DFT results

We ran HSE06@PBE on the (0001) surface of layered hexagonal AlN (P63/mmc) (8.4 Å film) and found that its calculated E_g^dir is 4.767 eV. In experiments on AlN (F-43m), the smallest direct gap is 5.93 eV (film, spectroscopic ellipsometry).
We ran DFT (PBE) on the (010) surface of orthorhombic MnNb (Cmmm, #65) (t_film = 6.8 Å) and found that its γ_surf is 1.93 J/m^2.
When Si at the N position in rhombohedral Al2NP (R-3m, #166) (on 1 of 7 sublattice sites) is calculated with DFT (PBEsol), the a-axis length is 3.251 Å, the lattice constant c is 16.64 Å, the mean dopant–neighbour distance over the 6 closest atoms is 2.470 Å and the relative variation of the volume per atom is 7.585 %.
When Mn at the Ru position in half-Heusler RuTaSb (on 1 of 8 sublattice sites) is calculated with TPSS, the calculated HOMO-LUMO gap is 0.000 eV.
When orthorhombic NiPtGeSi (Pmn21, #31) is calculated with DFT (PBE), the DOS within ~0.2 eV of E_F is 0.290 states/eV per atom.
We ran PW91 on the (110) surface of TaAs (I41md) (6.1 Å film) and found that its E_vac − E_F is 4.11 eV.
We ran SCAN on Co at the Cu position in hexagonal Cu2Th (P6/mmm, #191) (doped with 16.7% cobalt) and found that its DOS within ~0.4 eV of E_F is 0.699 states/eV per atom.
When the (10-10) surface of nickeline (nickel monoarsenide) (t_film = 6.2 Å) is calculated with DFT (PBEsol), the DOS within ~0.2 eV of E_F is 0.818 states/eV per atom.
When Ga at the Fe position in L21 AlFeCo2 (on 1 of 8 sublattice sites) is calculated with PET-OMat-S (machine-learned potential), the substitution energy E_sub is -0.17 eV.
We ran HSEsol on the (110) surface of CdPdO2 (Pmna) (3.5 Å film) and found that its calculated E_g^dir is 1.918 eV.
When orthorhombic Zn2CdO3 (Cmc21, #36) is calculated with HSE06@PBE, the calculated largest spacing between adjacent energy levels near the Fermi level is 1.833 eV and the calculated HOMO-LUMO gap is 1.833 eV.
We ran mBJ on a neutral B vacancy in BAs (I-4m2) (under -0.8% of biaxial strain in the (001) plane, 32-atom cell) (remark: doubtful: the moment doesn't fit the electron count, so bands are partly filled on this k-mesh) and found that its total magnetization of the cell is 1.889 μ_B and its largest on-site spin moment is 0.196 μ_B.
When Li2LaAl (Fm-3m) is calculated with optB88-vdW, the DOS within ~0.4 eV of E_F is 0.425 states/eV per atom.
We ran DFT (PBE) on the (001) surface of rock-salt hafnium mononitride (t_film = 20.4 Å) and found that its E_vac − E_F is 2.23 eV. In the lab, HfN (Fm-3m) shows a work function of 3.7 eV.
When rhombohedral GaInLi3 (R3m, #160) is calculated with DFT (PBEsol), the DOS within ~0.4 eV of E_F is 0.193 states/eV per atom.
We ran LAK on the neutral In self-interstitial in monoclinic Cu7InO4 (C2/m, #12) (relative to the pure elements, supercell of 36 atoms) (remark: doubtful: it includes the strain energy of another functional's geometry) and found that its energy of formation is 1.86 eV.